DFT results

crystal & symmetry & system & theory & remark & result & measured \\
\hline
MgSnP2 & R3m & - & LDA+SOC & doubtful: the gap is so narrow that the bands may be crossed or inverted & theoretical band gap 0.02 eV & - \\
SiCO4 & P6_3mc & - & SevenNet-0+D3(BJ) (machine-learned potential) & - & volume 13.6 Å³ per atom & - \\
LiNbO3-type LiTaO3 & - & - & r2SCAN & - & theoretical smallest direct gap 4.382 eV & smallest direct gap = 4.9 eV (298 K) \\
Ga4P2AsSb & Amm2 & - & HSE06 & - & theoretical smallest direct gap 0.899 eV & - \\
RuSi2 & Fm-3m & - & PBE & without LO-TO splitting & highest zone-center phonon 252 cm⁻¹ & - \\
InS & Pm-3m & - & r2SCAN & - & formation energy -0.24 eV per atom & InS (Pnnm): formation enthalpy = -33 kcal/mol (298 K) \\
Sr2PbTiO6 & P4mm & - & rSCAN & - & hole mass (harmonic mean over directions) 1.458 m_e & - \\
Zn5Se4Te & I-4m2 & [110]–[001] shear strain: +4.5% & AM05 & - & hole mass (harmonic mean over directions) 0.252 m_e & - \\
MnCo3 & R-3m & -0.5% biaxial strain in the (0001) plane & PBE & - & density of states within about 0.2 eV of the Fermi level 1.104 states/eV per atom; mean Fermi velocity 2.914 10⁵ m/s; spin polarisation near the Fermi level -42.41 %; largest spin moment on one atom 2.710 μB & unstrained Co0.75Mn0.25 (alloy, Fm-3m): ordered moment = 0.6 μB (for Co, average moment) \\
Cd3SeTe2 & P3m1 & [0001] axis strained uniaxially by +1% & HSE06@PBE & - & theoretical band gap 0.88 eV & - \\
Rb3Na2Br5 & I4/mmm & - & PBE & - & lowest optical phonon at the zone centre (negative if imaginary) -50.91 cm⁻¹; mean electronic relative permittivity 2.579 & - \\
In2GaAlN4 & Pm & - & LDA & - & theoretical smallest direct gap 0.655 eV & - \\
GeS2 & Ibam & -2.4% biaxial strain in the (001) plane & HSE06+D3(BJ) & - & theoretical smallest direct gap 3.151 eV & - \\
Co3Fe & P4/mmm & lattice fixed to that of Pt3Fe & r2SCAN & - & density of states within about 0.4 eV of the Fermi level 1.059 states/eV per atom; spin polarisation near the Fermi level -38.22 %; largest spin moment on one atom 3.332 μB & - \\
TiO2 & P6_3/mmc & - & CHGNet 0.3.0+D3(BJ) (machine-learned potential) & - & volume 24.6 Å³ per atom & TiO2 (P42/mnm): volume = 10.38 Å³/atom (diffraction) \\
RuNi & P4/mmm & - & revPBE & - & formation energy 0.16 eV per atom & - \\
Ti4PtNi3Si4 & Pm & - & MACE-MPA-0 (machine-learned potential) & - & volume 13.7 Å³ per atom & - \\
ScInAl2O6 & R3 & - & PBE & doubtful & hole mass (harmonic mean over directions) 4.358 m_e & - \\
SnGeSSe & Pmc2_1 & - & rev-vdW-DF2 & - & electron effective mass 0.30 electron masses & - \\
Sn2Ge3Si3 & P3m1 & at 2 GPa & LDA & - & lowest optical phonon at the zone centre (negative if imaginary) 39.46 cm⁻¹ & - \\
LiNi2SnF9 & Cccm & - & PBE+U & - & lattice constant a 7.060 Å; lattice constant b 11.26 Å; lattice constant c 7.626 Å & - \\
NaBeSb & P6_3/mmc & - & PBEsol & - & theoretical band gap 0.85 eV & - \\
Ba3ZrHf2O9 & P-3m1 & - & r2SCAN & - & formation energy -3.64 eV per atom & - \\
rhodochrosite (MnCO3) & R-3c & magnetic ordering: ferromagnetic & PBE & - & largest spin moment on one atom 4.429 μB & MnCO3 (calcite, R-3c): ordered moment = 5 μB (for Mn) \\
HfZrO4 & Cm & - & PBEsol+U & - & theoretical smallest direct gap 4.648 eV & - \\
ScSnSbTe4 & - & ultrathin sheet & PBEsol & doubtful & ionization energy 4.38 eV & - \\
B-Nb2O5 & C2/c & [100] axis strained uniaxially by -1% & PBEsol & - & lattice constant a 12.66 Å; lattice constant b 4.903 Å; lattice constant c 5.564 Å; density 5.275 g/cm³; mean distance to the nearest neighbour 1.860 Å; shortest distance from O to its first shell of neighbours 1.804 Å & Nb2O5 (C2/c): a = 12.73 Å (crystal structure determination, on the paper's own axes); unstrained Nb2O5 (B, C2/c): density = 5.29 g/cm³ (X-ray) \\
CrW2CN2 & Amm2 & - & PET-OMat-S (machine-learned potential) & without LO-TO splitting & highest zone-center phonon 738 cm⁻¹ & - \\
InGaAlP3 & P3m1 & lattice fixed to that of InGaAlAs3 & PBEsol & - & elastic constant C33 111.5 GPa; elastic constant C44 34.80 GPa; Poisson's ratio (Hill average) 0.168; longitudinal speed of sound in a polycrystal 5.299 km/s; transverse speed of sound in a polycrystal 3.347 km/s; elastic Debye temperature 377.2 K & - \\
SnC & P3m1 & - & r2SCAN & - & volume 16.1 Å³ per atom & - \\
IrCo2Ni & P4/mmm & at a pressure of 12 GPa & PBE & - & lowest optical phonon at the zone centre (negative if imaginary) 131.2 cm⁻¹ & - \\
Mg2AsCl & R3m & [0001] axis strained uniaxially by +1.5% & PBE & - & mean transverse strain -0.199 % & - \\